First-principles data

Q: What does HISS+SOC give for Ga3P2Sb [Cm]?
A: The computed band gap is 0.9 eV.
In experiments on Ga3P2Sb (alloy, F-43m), the band gap is 1.7 eV (film, spectroscopic ellipsometry).

Q: What does DFT-PBEsol give for GaNSr [P4/nmm] ([100] axis strained by -3%, remaining dimensions unchanged)?
A: The computed band gap is 0.0 eV.